Compound  Space group  System  Theory  Remark  Result  measured
PbCl2-type cadmium(II) fluoride  -  using the CaF<sub>2</sub> cell parameters  PBE0@PBE  -  calculated band gap 5.6 eV  unstrained CdF2 (cubic fluorite, Fm-3m): band gap = 8.0 eV
tin monoselenide  -  ultrathin sheet, -1% equibiaxial in-plane strain  HSE03  doubtful: the k-points may have missed a band edge, or a crossing of bands  calculated band gap 1.0 eV  -
B2 nickel monoaluminide  -  -  DFT (r2SCAN)  -  volume 12 Å³ per atom  volume = 11.96 Å³/atom (diffraction)
Mo<sub>2</sub>W<sub>3</sub>TaN<sub>6</sub>  P3m1  (0001)-plane biaxial strain: +0.8%  DFT (r2SCAN)  -  calculated band gap 0.0 eV  -
Ti<sub>6</sub>TaZrSi<sub>8</sub>  Pmm2  P = 8 GPa  DFT (r2SCAN)  -  longest distance from Ti to its first shell of neighbours 2.963 Å; change in volume -5.328 %  -
Sn<sub>2</sub>AgAu  P3m1  -  PET-OMat-S (machine-learned potential)  without LO-TO splitting  top optical phonon 165 cm⁻¹  -
TaNbC2  P-6m2  +0.8% biaxial strain in the (0001) plane  DFT (PBEsol)  -  volume 13 Å³ per atom  -
ordered Si<sub>0.5</sub>Ge<sub>0.5</sub>  P-6m2  (10-10)-plane biaxial strain: -0.5%  GW (G₀W₀@PBE)  -  calculated smallest direct gap 1.068 eV  -
SnK<sub>2</sub>GeCl<sub>6</sub>  Pm  (100)-plane biaxial strain: -0.75%  DFT (r2SCAN)  -  longest distance from Cl to its first shell of neighbours 2.562 Å  -
In<sub>3</sub>P<sub>2</sub>Sb  P3m1  -  PBE+D4  -  energy of formation -0.1 eV per atom  -
GaAlO3  R-3c  -  HSE06@PBE  -  calculated band gap 4.8 eV  GaAlO3 (alloy, R-3c): band gap = 6.45 eV (film, XPS energy-loss onset)
MoHfN<sub>2</sub>Cl<sub>2</sub>  -  ultrathin sheet  DFT (PBEsol)  -  mean distance to the nearest neighbour 2.258 Å; height between the outermost atoms 6.043 Å; lattice constant a 3.487 Å; mean distance from the Mo site to its 4 nearest neighbours 2.050 Å  -
Al<sub>2</sub>GaN<sub>2</sub>Sb  P2<sub>1</sub>  -  WC  -  calculated band gap 0.7 eV  -
Ti<sub>7</sub>C<sub>2</sub>N<sub>5</sub>  C2/m  C2/m-type order, 43% pairs of dissimilar atoms  DFT (r2SCAN)  doubtful: it includes the strain energy of another functional's geometry  energy of formation -1.7 eV per atom  -
LiAgF2  I-42d  -  SevenNet-0+D3(BJ) (machine-learned potential)  doubtful: it relaxed to a cell whose proportions differ from the given one's by over 8%  energy of formation -1.9 eV per atom  -
Ni<sub>2</sub>PtIrSi<sub>4</sub>  Pm  uniaxial [001] strain of +1%  DFT (LDA)  -  calculated band gap 0.0 eV  -
Ta<sub>2</sub>HfC<sub>2</sub>Si  P-3m1  -  DFT (r2SCAN)  -  density of states within about 0.2 eV of the Fermi level 0.561 states/eV per atom  -
Ti<sub>2</sub>ZrHfO<sub>8</sub>  Pmm2  +3% shear, axes [001] and [010]  DFT (PBEsol)  -  hole mass (harmonic mean over directions) 1.752 m_e; energy relative to the unstrained cell 0.985 meV/atom; shear stress 0.840 GPa  -
AlInS<sub>3</sub>  Cm  -  DFT (LDA)  -  hole mass (harmonic mean over directions) 0.749 m_e  -
ScZrVMn  Pmmm  +6.75% shear strain between [100] and [010]  DFT (PBE)  not the ground state  net moment 1.2 μB per atom  -
BaAg2SnSe4  I222  +1.5% uniaxial strain along [001]  DFT (PBE)  -  lattice constant a 7.134 Å; lattice constant b 7.655 Å; lattice constant c 8.699 Å; density 5.506 g/cm³; mean distance to the nearest neighbour 2.682 Å; shortest distance from Ag to its first shell of neighbours 2.565 Å  BaAg2SnSe4 (I222): a = 7.116, b = 7.499, c = 8.337 Å (on the paper's own axes); unstrained BaAg2SnSe4 (orthorhombic, I222): density = 5.941 g/cm³ (calculated from X-ray cell)
tetragonal hafnia  -  (001)-plane biaxial strain: -1%  PET-OMAD-S (machine-learned potential)  -  energy relative to the unstrained cell 3.924 meV/atom; mean in-plane stress, positive in tension -5.912 GPa  -
GdNaInHg  P4/nmm  -  DFT (PBE)  -  energy of formation -0.3 eV per atom  -
magnesium selenide  P6<sub>3</sub>mc  -  TPSS  -  energy of formation -1.3 eV per atom  MgSe (phase not stated): formation enthalpy = -65.2 kcal/mol, or -1.41 eV/atom (298 K)
Zn4SbB3O10  Cm  +3% uniaxial strain along [100]  DFT (PBE)  -  lattice constant a 8.241 Å; lattice constant b 16.28 Å; lattice constant c 3.380 Å; density 4.388 g/cm³; mean distance to the nearest neighbour 1.592 Å; shortest distance from B to its first shell of neighbours 1.378 Å  -
Li3Ni3TeO8  R-3m  -2.4% biaxial strain in the (0001) plane  SevenNet-0 (machine-learned potential)  -  volume 10 Å³ per atom  -
ScTaC2  R-3m  +0.8% biaxial strain in the (0001) plane  DFT (r2SCAN)  -  volume 12 Å³ per atom  -
ordered NiP<sub>0.5</sub>As<sub>0.5</sub>  Amm2  uniaxial [010] strain of +4.5%  DFT (PBEsol)  -  density of states within about 0.4 eV of the Fermi level 0.562 states/eV per atom; energy relative to the unstrained cell 12.17 meV/atom; uniaxial stress, positive in tension 6.720 GPa  -
ZnCd<sub>3</sub>S<sub>2</sub>Se<sub>2</sub>  I4/mmm  -  DFT (PBE)  -  volume 21 Å³ per atom  -
ordered Ge<sub>0.25</sub>Si<sub>0.75</sub>O<sub>2</sub>  Cmmm  (001)-plane biaxial strain: +2.4%  DFT (PBEsol)  -  volume 9 Å³ per atom  -
Co<sub>7</sub>PtGe<sub>7</sub>Si  Cm  -  DFT (PBEsol)  -  density of states within about 0.4 eV of the Fermi level 0.579 states/eV per atom  -
GaAlBAs3  C2221  -  MACE-MPA-0 (machine-learned potential)  -  energy of formation -0.1 eV per atom  -